DFT results

Calculations on tetragonal Al6Ni5Pt in #123 with r2SCAN yield a lattice parameter a of 2.876 angstrom and a unit-cell edge length c of 17.68 angstrom.
Measurements on PtMo3 (Pm-3n) find a volume of 15.50 Å³/atom (diffraction). Calculations on A15 PtMo3 in #223 with r2SCAN yield a volume of 15.5 Å³ per atom.
With PET-OMat-S+D3(BJ) (machine-learned potential), we obtain for a (1 0 0)-oriented surface of orthorhombic ordered Cd0.5Zn0.5S in #31 (film thickness 7.9 Å) a surface energy per unit area of 0.52 J m⁻².
With WC, we obtain for a C substitutional on B in hexagonal NbSc2B6 in #191 (8.33% C-doped) (remark: doubtful: the average over energy may be far from the value at the Fermi level itself, and can even change the other way) a N(E) within ~0.4 eV of EF of 0.123 states/eV per atom.